When MgCdSn$_2$P$_2$As$_2$ [#1] (uniaxial strain ε = +1.5% along [100]) is calculated with LAK, the calculated band gap is 1.25 eV.

We ran HSE06 hybrid DFT on epsilon-iron monosilicide (ε$_{biax}$ = +1% in the (001) plane) and found that its calculated band gap is 1.44 eV. When unstrained FeSi (B20 (ε), P213) is measured, the band gap is 0.05 eV.

When FePdPt2 [P4/mmm] (+1.5% uniaxial strain along [110], other dimensions held) is calculated with LDA+SOC, the calculated band gap is 0.00 eV.

We ran HSE06 hybrid DFT on RbMgAgTe2 [I-4m2] (-0.5% uniaxial strain along [001]) and found that its calculated band gap is 2.34 eV.

We ran DFT (PBEsol) on zinc-blende ZnTe (uniaxial strain ε = +1.5% along [111]) and found that its calculated band gap is 1.15 eV. Experiment gives unstrained ZnTe (F-43m) a band gap of 2.26 eV (bulk).

We ran WC on lithium tantalum oxide (LiTaO$_2$) [#194] and found that its calculated band gap is 1.91 eV.

When Y$_2$O$_3$ (yttrium oxide) [#60] (at a pressure of 5 GPa) is calculated with DD-r²SCANH, the calculated band gap is 7.17 eV. Experiment gives Y2O3 (bixbyite, Ia-3) at ambient pressure a band gap of 5.5 eV.

We ran HISS on scheelite lanthanum niobate (ε$_{biax}$ = -0.8% in the (001) plane) and found that its calculated band gap is 6.78 eV. Measurements on unstrained LaNbO4 (monoclinic fergusonite, C2/c) find a band gap of 4.35 eV (powder, UV-vis diffuse reflectance).

When Sn2GeSi [C2] (-1.2% uniaxial strain along [100]) is calculated with v2-sregTM, the calculated band gap is 0.15 eV.

When GaN (gallium nitride) [#136] (at a pressure of 12 GPa) is calculated with HSEsol, the calculated band gap is 3.50 eV. Measurements on GaN (adamantine) at ambient pressure find a band gap of 3.4 eV (300 K).

When CaO$_2$ (calcium peroxide) [#15] is calculated with DD-RSH-CAM, the calculated band gap is 7.81 eV.

We ran HSE06 hybrid DFT on gallium aluminum antimonide (Ga$_6$AlSb$_7$) [#119] and found that its calculated band gap is 0.87 eV.